Simulation summary

At the r²SCAN level, Sc$_{2}$LiBCl$_{2}$ (space group P$\bar{3}$m1) shows a calculated band gap of 0.2 eV. According to r²SCAN, ZnCu$_{2}$B$_{2}$S$_{5}$ (space group P2$_{1}$) has a calculated band gap of 1.1 eV. According to HSE, TiSiO$_{4}$ (titanium orthosilicate) (space group F$\bar{4}$3m) has a calculated band gap of 5.9 eV. According to r2SCAN+rVV10, PdMgCl$_{6}$ (space group R3) has a calculated band gap of 1.7 eV. According to GGA-PBE, LiBH$_{4}$ (lithium tetrahydridoborate) (space group R3m) has a calculated band gap of 6.2 eV. At the HSE level, SnHgTl$_{2}$Te$_{4}$ (space group I$\bar{4}$2m) shows a calculated band gap of 0.7 eV. At the GGA-PBE level, Ti6O (space group P-31c) shows a calculated band gap of 0.0 eV. According to r²SCAN, Cu$_{3}$BaO$_{4}$ (space group Cmmm) has a calculated band gap of 0.6 eV. According to HSE, MgSnO3 (space group R3c) has a calculated band gap of 4.1 eV. Measurements on MgSnO3 (phase not stated) find an optical gap of 3.38 eV (film, direct allowed, spray-deposited from 1:1 Mg:Sn solution, annealed at 500 C, Tauc plot). According to r²SCAN, AlCe$_{3}$Cl$_{3}$ (space group Pm$\bar{3}$m) has a calculated band gap of 0.0 eV. According to HSE, NbS$_{2}$ICl (space group Cm) has a calculated band gap of 2.2 eV. At the GGA-PBE level, K2SrSn4 (space group R3m) shows a calculated band gap of 0.3 eV. At the HSE level, Be$_{2}$RaSeBr$_{4}$ (space group P$\bar{4}$2$_{1}$m) shows a calculated band gap of 3.8 eV. According to PBE0, RbIO4 (space group I41/a) has a calculated band gap of 5.5 eV. According to r²SCAN, Ta$_{9}$C$_{3}$H$_{8}$ (space group P3m1) has a calculated band gap of 0.0 eV. At the DD-r2SCANH with spin-orbit coupling level, BaSbO$_{3}$ (space group Fm$\bar{3}$m) shows a calculated band gap of 1.8 eV. Experiment gives it a smallest direct gap of 2.54 eV (breathing-distorted cubic perovskite, powder, 300 K, diffuse reflectance spectroscopy).